First-principles data

When NdLa3Te4Cl4 (space group Pmm2) is calculated with HSE, the maximum site-projected spin moment is 2.880 Bohr magnetons.
We ran LDA on FeOI (space group P2/c) and found that its maximum site-projected spin moment is 3.131 Bohr magnetons.
When FeLa2MgO6 (space group C2/m) (at 6 GPa) is calculated with r²SCAN, the maximum site-projected spin moment is 1.751 Bohr magnetons.
We ran LAK on Mg3ZnV2O8 (space group R-3m) (+2.4% uniaxial strain along [0001]) and found that its maximum site-projected spin moment is 1.043 Bohr magnetons.
When CrCsS2O8 (space group P-3) is calculated with WC, the maximum site-projected spin moment is 2.656 Bohr magnetons, the spin-orbit-induced magnetic anisotropy energy (positive for an easy axis) is 0.003 meV per atom, the magneto-crystalline anisotropy energy (MAE) per volume (positive values favour an easy axis) is 0.032 MJ/m³ and the element-resolved orbital moment for the most magnetic element is -0.045 Bohr magnetons.
When Cs2PuO2Cl4 (space group C2/m) is calculated with HSE, the maximum site-projected spin moment is 2.289 Bohr magnetons.
When BaMnO2 (space group P3121) is calculated with r²SCAN, the maximum site-projected spin moment is 4.269 Bohr magnetons.
We ran HSE06+D3 on C16H28CuN2O2 (space group C2/c) (-0.75% biaxial strain in the (100) plane) and found that its maximum site-projected spin moment is 0.692 Bohr magnetons.
When C5H10N2NiO8 (space group P-1) (at 4 GPa) is calculated with rVV10 (remark: doubtful: the cell isn't fully relaxed), the maximum site-projected spin moment is 1.613 Bohr magnetons.
When NiNb2O6 (space group Cmmm) is calculated with GGA-PBEsol (remark: not the ground state), the maximum site-projected spin moment is 1.479 Bohr magnetons.
When L10 MnPt is calculated with OFR2, the maximum site-projected spin moment is 3.723 Bohr magnetons. Experiment gives it an ordered moment of 4.3 μB (for Mn, neutron diffraction).
When alpha-MoNiO4 (+1.6% biaxial strain in the (100) plane) is calculated with B3PW91, the maximum site-projected spin moment is 1.706 Bohr magnetons. In the lab, unstrained MoNiO4 (C2/m) shows an ordered moment of 1.62 μB (for Ni, 1.5 K, neutron powder diffraction).
When CoMn2TiO6 (space group R3) is calculated with OFR2, the maximum site-projected spin moment is 3.925 Bohr magnetons.
When rhombohedral HoOF is calculated with PBEsol+SOC, the maximum site-projected spin moment is 3.738 Bohr magnetons and the maximum on-site orbital magnetic moment (absolute value) is 3.516 Bohr magnetons.
When URbF6 (space group R-3) is calculated with r²SCAN, the maximum site-projected spin moment is 0.874 Bohr magnetons.
We ran PBEsol+U on AgV2O6 (space group P-1) and found that its maximum site-projected spin moment is 0.407 Bohr magnetons.